Q: What does r2SCAN+rVV10 give for La2Se3 (lanthanum sesquiselenide) (Pnma, No. 62)?
A: The volume is 28.0 Å^3/atom.

Q: What does r²SCAN give for GaAs3O9 (Cc)?
A: The volume is 13.3 Å^3/atom.

Q: What does PBEsol give for BaPdSi (P2_13, No. 198)?
A: The volume is 24.3 Å^3/atom.

Q: What does HSE06 give for B2Ba3Te6 (R-3c, No. 167)?
A: The volume is 37.5 Å^3/atom.

Q: What does r²SCAN give for O4SbTl (P2_1/c, No. 14)?
A: The volume is 12.9 Å^3/atom.

Task: estimate the r²SCAN result for ClH2Sc (P-3m1, No. 164).
Answer: volume 12.4 Å^3/atom

Task: estimate the r²SCAN result for V2W4B2C5 (P-6m2).
Answer: volume 9.6 Å^3/atom

Task: estimate the r²SCAN result for EuWO4 (europium(II) tungstate) (I4_1/a, No. 88).
Answer: volume 14.2 Å^3/atom

Task: estimate the HSEsol result for Au8In7PbSe16 (P-4, No. 81).
Answer: volume 28.3 Å^3/atom

Task: estimate the r²SCAN result for Ca3Ge13Rh4 (Pm-3n, No. 223).
Answer: volume 18.4 Å^3/atom

Q: What does r²SCAN give for Li2PtGa (P63/mmc)?
A: The volume is 15.7 Å^3/atom.
Experimentally, Li2PtGa (F-43m) has a volume of 13.97 Å³/atom (diffraction).

Q: What does r²SCAN give for O12ScY7 (C2/c, No. 15)?
A: The volume is 14.5 Å^3/atom.

Task: estimate the r²SCAN result for AlGe8 (C2/m, No. 12).
Answer: volume 22.8 Å^3/atom

Q: What does r2SCAN+U give for CoLa2O6Sn (P2_1/c, No. 14)?
A: The volume is 13.1 Å^3/atom.

Task: estimate the r2SCAN+rVV10 result for S4Te2Ti3 (R-3m, No. 166).
Answer: volume 21.8 Å^3/atom

Task: estimate the r2SCAN+rVV10 result for Ca4Be3(SeO4)F12 (P-4).
Answer: volume 11.1 Å^3/atom